DFT results

With HSE06@PBE, we obtain for GaAl2Sb3 [P3m1, #156] (at 3 GPa) a theoretical band gap of 1.38 eV.
Calculations on hexagonal delafossite CuScO2 (-3% biaxial strain in the (0001) plane) with GLLB-SC (remark: doubtful) yield a hole conductivity effective mass (directional harmonic mean) of 5.694 m0.
With PBEsol, we obtain for Ag3AuCu2Sn2 [Pm] (-1.5% biaxial strain in the (010) plane) a largest Ag–ligand distance in the first coordination shell of 3.059 Å and a lattice strain Δd/d0 of the (010) planes of 2.096 %.
With PBEsol, we obtain for SiGe [Pmma, #51] (-2% biaxial strain in the (010) plane) a strain-induced change in total energy of 9.975 meV atom⁻¹ and an average in-plane stress (tensile positive) of -3.767 GPa.
Calculations on Sb2SeTe2 [R3m, #160] (-0.8% biaxial strain in the (0001) plane) with PBE+D3(BJ) yield a lattice strain Δd/d0 of the (0001) planes of 0.934 %.
Calculations on PbMg2SeTe2 [Imm2, #44] (+1% uniaxial strain along [010]) with SCAN yield a V/N of 35.1 Å^3/atom.
Calculations on BiSbSe2Te [R3m, #160] with PET-OMat-S+D3(BJ) (machine-learned potential) yield a K0 of 33 GPa. Experimentally, BiSbSe2Te (alloy, R-3m) has a bulk modulus of 46.5 GPa (high-pressure X-ray diffraction).
With PBE+D3(BJ), we obtain for WMoS3Te [P3m1, #156] a theoretical band gap of 0.24 eV.
With r2SCAN, we obtain for Ru5Cu2Al7 [P4/mmm] (+1.6% biaxial strain in the (001) plane) an average in-plane stress (tensile positive) of 5.492 GPa.
Calculations on AuCu3-type YIn3 [Pm-3m, #221] with r2SCAN yield a V/N of 24.6 Å^3/atom. Experiment gives it a volume of 24.33 Å³/atom (diffraction).
With rev-vdW-DF2, we obtain for hexagonal BN (+2% biaxial strain in the (0001) plane, other dimensions held) a strain-induced change in total energy of 22.59 meV atom⁻¹ and an average in-plane stress (tensile positive) of 19.66 GPa.
With r2SCAN, we obtain for K2BiNbO6 [Pmm2, #25] (on the lattice of K2TaNbO6) an electronic density of states near the Fermi level (within about 0.2 eV) of 0.074 states/eV per atom.